compound  symmetry  case  functional  remark  result  expt.
AgCuGa₂O₄  No. 187  -  GGA-PBEsol  -  electron band mass 0.42 mₑ  -
Ir₂Pt₂GeSi₃  No. 6  (001) biaxial strain, ε = +2%  PET-OMat-S (machine-learned potential)  -  mean atomic volume 16 Å³ per atom  -
AuSbO₂  No. 99  -  PBE+D3(BJ)  -  mean atomic volume 15 Å³ per atom  -
KLaTi₂O₆  No. 38  same cell size and shape as KLaZr₂O₆  PBE0  -  calculated Eg^dir 5.167 eV  -
hexagonal dinickel silicide  -  -  GFN1-xTB (tight binding)  -  mean atomic volume 13 Å³ per atom  volume 10.51 Å³/atom (diffraction)
rutile-type silicon dioxide  -  -  GGA-PBE  -  calculated Eg^dir 4.856 eV  optical gap 8.75 eV (single crystal, 290 K, optical absorption threshold)
cubic barium tin oxide  -  -  GLLB-SC  doubtful  harmonic mean of the directional hole effective masses 1.305 mₑ  -
WP2  C2/m  -3% uniaxial strain along [010]  GGA-PBE  -  density of electronic states g(E) within roughly 0.2 eV on either side of the Fermi level 0.258 states/eV per atom  -
In5Al2PAs6  Imm2  -  PET-OMAD-S+D3(BJ) (machine-learned potential)  -  mean atomic volume 25 Å³ per atom  -
MoAs  I41md  -  PET-OMAD-S (machine-learned potential)  -  mean atomic volume 16 Å³ per atom  -
ordered Sn₀.₂₅Ge₀.₇₅Te  No. 6  (001) biaxial strain, ε = -3%  rev-vdW-DF2  -  a-axis lattice constant 4.439 Å; unit-cell parameter b 4.138 Å; c-axis length 12.01 Å; crystallographic density Dx 6.381 g/cm3; ⟨dNN⟩ 2.811 Å; shortest Sn–neighbor distance in the first coordination shell 2.990 Å  -
CoNiSi₄  No. 123  (001) biaxial strain, ε = -1.5%  SevenNet-0 (machine-learned potential)  without LO-TO splitting  ω_max(Γ) 358 1/cm  -
L10 NiCu  -  -  SevenNet-l3i5 (machine-learned potential)  -  mean atomic volume 11 Å³ per atom  -
ordered AlP₀.₅As₀.₅  No. 8  -  PET-OMat-S+D3(BJ) (machine-learned potential)  without LO-TO splitting  ω_max(Γ) 435 1/cm  -
BP (boron phosphide)  No. 187  +2% biaxial strain in (0001), no Poisson relaxation  DFT-LDA  -  total energy per atom referenced to zero strain 19.83 meV atom⁻¹; half-trace of the in-plane stress tensor (compression negative) 9.938 GPa  -
InAlO₃  No. 8  -0.75% axial strain in the [001] direction  GGA-PBE  -  mean atomic volume 12 Å³ per atom  -